SevenNet-0 (machine-learned potential) gives In (space group Im-3m, no. 229) a volume of 27.8 Å³ per atom. Experiment gives In (I4/mmm) a volume of 26.14 Å³/atom (diffraction).
SevenNet-l3i5 (machine-learned potential) predicts that MgCdZnTe3 (space group P3m1, no. 156) ((0001) in-plane biaxial strain of +1%) has a volume of 33.9 Å³ per atom.
PBE+U predicts that Ba2NiVO6 (space group Fm-3m) has a volume of 13.0 Å³ per atom.
PBE gives NbVSiGe (space group Pmmm, no. 47) a volume of 15.2 Å³ per atom.
PET-OMat-S (machine-learned potential) predicts that Ba2SnTiO6 (space group P4/mmm) (+0.5% biaxial strain in the (110) plane) has a volume of 14.0 Å³ per atom.
PBE+D3(BJ) gives NbMoS3Se (space group P3m1, no. 156) a volume of 18.5 Å³ per atom.
PBEsol predicts that MnNiF4 (space group Cmmm, no. 65) ((001) in-plane biaxial strain of -2%) has a volume of 11.5 Å³ per atom.
PBEsol predicts that Sc3AlN4 (space group R-3m) (+1.5% biaxial strain in the (10-10) plane) has a volume of 10.7 Å³ per atom.
PBE gives Ca2FeSi3 (space group P6/mmm, no. 191) a volume of 26.0 Å³ per atom.
PBE predicts that Ta4WZr2C7 (space group Cm) has a volume of 11.6 Å³ per atom.
r2SCAN predicts that TlAlF4 (space group I4/mcm, no. 140) has a volume of 13.7 Å³ per atom. Experimentally, it has a volume of 14.11 Å³/atom (diffraction).
PBEsol predicts that AgCu3Ni2Sn2 (space group Pm) has a volume of 14.0 Å³ per atom.
PET-OMat-S (machine-learned potential) gives ordered Ge0.2Si0.8C (space group I-4m2, no. 119) ((001) in-plane biaxial strain of +0.8%) a volume of 10.9 Å³ per atom.
PET-OMat-S (machine-learned potential) gives LaF3 (space group Pnma) a volume of 14.6 Å³ per atom. Experimentally, LaF3 (P-3c1) has a volume of 13.74 Å³/atom (diffraction).
LDA gives tetragonal BaSnF4 a volume of 16.0 Å³ per atom.
PBEsol predicts that fcc Ti ((110) in-plane biaxial strain of +1.5%) has a volume of 16.9 Å³ per atom. Experiment gives unstrained Ti (P63/mmc) a volume of 17.64 Å³/atom (diffraction).
PBEsol gives Mg2AgCd (space group Fm-3m) a volume of 18.8 Å³ per atom.
PBEsol gives BaPbHf2O6 (space group P4/mmm, no. 123) a volume of 14.3 Å³ per atom.
MACE-MPA-0 (machine-learned potential) gives Fe3Co2Mn7 (space group P-4m2, no. 115) a volume of 10.8 Å³ per atom.
LDA predicts that MgZnF4 (space group Cmmm) (-1.5% biaxial strain in the (001) plane) has a volume of 10.6 Å³ per atom.
PBEsol predicts that MgZn3O4 (space group Amm2) (+1% uniaxial strain along [100]) has a volume of 12.4 Å³ per atom.
PBE predicts that Mn6AlBSb (space group P-6, no. 174) (ferromagnetic (0001) planes stacked antiferromagnetically) has a volume of 12.6 Å³ per atom.
PBEsol gives ordered In0.5Ga0.5N (space group P3m1, no. 156) ([11-20] axis strained uniaxially by -1%) a volume of 13.3 Å³ per atom.
MACE-MPA-0 (machine-learned potential) gives Ta3IrSi4 (space group Pm, no. 6) (remark: doubtful: it relaxed to a cell whose proportions differ from the given one's by over 8%) a volume of 15.1 Å³ per atom.
PBE gives LuYCo8C8 (space group P-4m2, no. 115) a volume of 9.1 Å³ per atom.
PET-OMat-S+D3(BJ) (machine-learned potential) predicts that ordered GaSe0.75S0.25 (space group R3m, no. 160) has a volume of 23.7 Å³ per atom.
PET-OMAD-S+D3(BJ) (machine-learned potential) predicts that WCrO6 (space group Pm, no. 6) has a volume of 14.5 Å³ per atom.
LDA gives Mg3SeTe2 (space group Imm2) (+1.5% biaxial strain in the (010) plane) a volume of 30.2 Å³ per atom.
PBE predicts that ordered In0.8Ga0.2Sb (space group R3m, no. 160) has a volume of 35.2 Å³ per atom.
rev-vdW-DF2 predicts that ReNCl4 (space group I4) (+1.6% uniaxial strain along [001]) has a volume of 22.6 Å³ per atom.
rigid-ion Morse (force field) gives Sr2TiSnO6 (space group Fm-3m, no. 225) ((001) in-plane biaxial strain of -1%) a volume of 12.6 Å³ per atom.
PBE predicts that TiNb3 (space group P2/m, no. 10) has a volume of 17.9 Å³ per atom.